DFT results

ZrNiCu [I4mm]
functional: PBEsol
K0: 155 GPa

Nb2B [R-3m, #166]
functional: PBEsol+DMFT
largest long-lived d-shell local moment in the paramagnetic state: 0.164 Bohr magnetons
maximum equal-time d-shell moment: 1.768 Bohr magnetons
effective mass enhancement: 1.122

MgPt2In [I4/mmm, #139], +3% biaxial strain in the (001) plane
functional: PBEsol
lowest zone-center optical phonon frequency (negative if imaginary): 75.29 cm⁻¹

BeHgMnSe3 [Imm2, #44]
functional: HSE06
remark: not the ground state
largest local spin magnetic moment μ_spin: 4.542 Bohr magnetons

ordered CaCuP0.5As0.5 [P-6m2, #187]
functional: r²SCAN+D3(BJ)
atomic volume: 18.6 Å^3/atom

MoGeSi [I4mm, #107]
functional: HSE06
heat of formation: -0.34 eV/atom

ZnTe [P6422, #181], -1.2% biaxial strain in the (11-20) plane
functional: r²SCAN
remark: without LO-TO splitting
maximum zone-center phonon frequency (no LO-TO splitting): 198 cm⁻¹
experimental value: unstrained ZnTe (zinc blende, F-43m): highest zone-centre phonon = 177 cm⁻¹ (single crystal, 300 K, off-resonance Raman)

FeRhAl2 [P4/mmm, #123]
functional: HSE06
transverse wave speed cT in a polycrystalline solid: 4.324 km/s
Debye temperature (elastic): 616.8 K